First-principles data

Compound & Symmetry & Method & Remark & Result & experiment \\
\hline
orthorhombic Fe4O5 & Cmcm & r²SCAN+U & - & largest atomic moment 3.89 μB; magnetisation 0.00 T; lead of parallel spins over the best other order -93 meV per magnetic atom & - \\
monoclinic MnCuGd2O6 & P21/m & r²SCAN+U & - & largest atomic moment 6.86 μB; magnetisation 0.00 T; lead of parallel spins over the best other order -14 meV per magnetic atom & - \\
rhombohedral ULiF6 & R-3 & r²SCAN+U & the magnetic order is undecided & largest atomic moment 0.88 μB; magnetisation 0.10 T; lead of parallel spins over the best other order 0.0 meV per magnetic atom & - \\
Cu5NiGa2S8 & Imm2 & DFT-r2SCAN & - & largest atomic moment 1.05 μB; magnetisation 0.00 T; size of the spin polarisation at Fermi level 0.00 %; lead of parallel spins over the best other order -19 meV per magnetic atom & - \\
orthorhombic Ni6CuO12 & Imm2 & DFT-r2SCAN & - & largest atomic moment 0.69 μB; magnetisation 0.06 T; size of the spin polarisation at Fermi level 95 % & - \\
BiNiO3 & P212121 & r²SCAN+U & - & largest atomic moment 1.69 μB; magnetisation 0.00 T; lead of parallel spins over the best other order -14 meV per magnetic atom & BiNiO3 (P-1): ordered moment 1.76 μB (for Ni, 5 K, neutron powder diffraction) \\
orthorhombic PtCuO2 & Pmmm & r²SCAN+U & - & largest atomic moment 0.44 μB; magnetisation 0.16 T; size of the spin polarisation at Fermi level 65 % & - \\
CdMnIn4O8 & F-43m & r²SCANh & - & largest atomic moment 4.17 μB; magnetisation 0.00 T; lead of parallel spins over the best other order -1 meV per magnetic atom & - \\